Calculated properties

compound, symmetry, method, formation energy [eV/atom], measured
tetragonal KCa2Au4, No. 139, PBEsol, -0.53, -
rhombohedral USc6C6, No. 148, r2SCANh, -0.62, -
orthorhombic Fe2CoNiPt2, No. 43, r2SCAN, -0.20, -
monoclinic Sr2IrTaO6, No. 14, r2SCAN, -2.69, -
K6Ir2O9, Pmmn, r2SCANh, -1.30, -
tetragonal Y4Sb3O, No. 129, r2SCAN, -1.84, -
tetragonal Cs2K3Mg4F13, No. 139, r2SCAN+rVV10, -3.55, -
monoclinic YAl4C3N, No. 12, r2SCAN, -0.63, -
trigonal Rb2Si4O9, No. 157, r2SCAN+rVV10, -2.83, "Rb2Si4O9 (phase not stated): formation enthalpy = -980.8 kcal/mol, or -2.835 eV/atom (single crystal, 298 K)"
orthorhombic ZnBeTe2, No. 33, r2SCAN, -0.51, -
orthorhombic InBrCl2, No. 66, r2SCAN+rVV10, -1.30, -
cubic Ni12Ga4C3, No. 229, r2SCAN, -0.12, -
monoclinic AcAsS, No. 12, r2SCAN, -1.90, -
chalcopyrite BeSiN2, -, HSE06, -1.31, -
HfN2, Pa-3, r2SCAN, -0.95, -
B2O3, Pbcn, PBE0, -2.45, "B2O3 (phase not stated): formation enthalpy = -1263 kJ/mol (298 K, crystalline)"
Hg2Ru2O7 pyrochlore, -, r2SCAN, -0.86, -
rhombohedral LaZrN2, No. 166, r2SCAN+rVV10, -1.84, -
rhombohedral RaYZn7Sc15O32, No. 160, r2SCANh, -3.23, -
tetragonal Tl2Zn5Te6, No. 115, r2SCAN+rVV10, -0.46, -
thenardite (Na2SO4), Fddd, r2SCAN+rVV10, -2.02, formation enthalpy = -1384.5 kJ/mol (298 K)
CsPd2GeAs, P21/m, r2SCAN, -0.51, -
InGaSb2, I-42d, HSE06+D3, -0.15, -
CoSn-type PtTl, -, r2SCAN+rVV10, -0.15, -
TlNi2GeO3(AsO4), P31c, r2SCAN+U+rVV10, -1.42, -
CsCuSnO3, Cmcm, r2SCAN+rVV10, -1.41, -
hexagonal BaCa2H6, No. 189, r2SCAN, -0.61, -
orthorhombic Mn4Fe8Ru2Si4Bi5, No. 65, r2SCAN, 0.04, -
orthorhombic ScMnB2, No. 62, r2SCAN, -0.61, -
LTT La2NiO4, -, HSE06, -2.92, -
NaAgCO3, Ibca, r2SCAN, -1.37, -
příbramite (CuSbSe2), No. 62, r2SCAN+rVV10, -0.25, "formation enthalpy = -98.4 kJ/mol (at 298 K, by electromotive force measurements)"